Calculated properties

wurtzite AlSb (space group P63mc, No. 186) / PBEsol+D3 / volume per atom 28.7 Å³/atom [experiment: AlSb (F-43m): volume = 28.86 Å³/atom (diffraction)]
TiAl3-type Pd3In (space group I4/mmm, No. 139), (110) in-plane biaxial strain of +1% / r2SCAN+SOC / volume per atom 16.1 Å³/atom
ordered Zr0.5Ti0.5Ta5 (space group C2/m, No. 12) / DFT-r2SCAN / volume per atom 18.3 Å³/atom
MnO (space group Cmc21) / DFT-r2SCAN / volume per atom 12.8 Å³/atom [experiment: MnO (Fm-3m): volume = 10.96 Å³/atom (diffraction)]